DFT results

Q: What does HSE06@PBE give for the (0001) surface of beta-Ge3N4 (space group P63/m) (6.2 Å film)?
A: The ionisation energy is 7.0 eV.

Q: What does r2SCAN give for trigonal In3PSb2 (space group P3m1, no. 156)?
A: The lattice parameter a is 4.484 Å and the c is 11.01 Å.

Q: What does PBE give for orthorhombic HfNbO4 (010) (space group Pmmn, no. 59) (t_film = 5.4 Å)?
A: The mean nearest-neighbour (NN) spacing is 2.042 Å, the slab thickness d between the centres of the outermost atoms is 3.998 Å and the minimum nearest-neighbour distance is 1.985 Å.

Task: estimate the HSE06@PBE result for a sheet of Ga2TeSe (space group R3m) (2 layers).
Answer: calculated minimum direct band gap 1.682 eV
In experiments on GaTe0.5Se0.5 (alloy, monoclinic, C2/m), the band gap is 1.8 eV (nanostructure, photoluminescence).

Task: estimate the PBEsol result for tetragonal MoO6W (space group P4mm, no. 99).
Answer: Γ-point frequency of the computational cell's topmost phonon branch 1015 cm^-1

Q: What does PBEsol give for monoclinic LaO3Sc (space group P2_1/m, no. 11)?
A: The average bond length from Sc to its 7 closest atoms is 2.358 Å.

Task: estimate the r2SCAN result for the (100) surface of TiMoC (space group I-4m2) (4.2 Å film).
Answer: DOS within ~0.2 eV of E_F 0.628 states/eV per atom

Task: estimate the rSCAN result for P substituting for C (site 4 of 4) in MoSi3C4 (space group P3m1) (1 in 16).
Answer: DOS within ~0.4 eV of E_F 0.251 states/eV per atom

Task: estimate the PET-MAD-S 1.6 (machine-learned potential) result for a neutral native Ti interstitial (Ti_i) in trigonal AlCNbTi (space group P-3m1, no. 164) (32-atom supercell, elemental reference states).
Answer: defect formation energy 2.7 eV

Task: estimate the PBE result for kagome FeGe.
Answer: DOS within ~0.2 eV of E_F 0.767 states/eV per atom, electron spin polarization in an energy window around E_F -47.31 % and largest local spin magnetic moment μ_spin 1.431 μ_B
When FeGe (P6/mmm) is measured, the ordered moment is 1.67 μB (hexagonal, for Fe, 4.2 K).

Task: estimate the PBEsol result for a nanosheet of MoS3Se5Ta3.
Answer: calculated band-gap energy 0.0 eV

Q: What does LDA give for tetragonal NiSe (space group P4/nmm, no. 129) (remark: doubtful: it includes the strain energy of another functional's geometry)?
A: The enthalpy of formation is -0.1 eV/atom.
In experiments on NiSe (phase not stated), the formation enthalpy is -74.9 kJ/mol (298 K).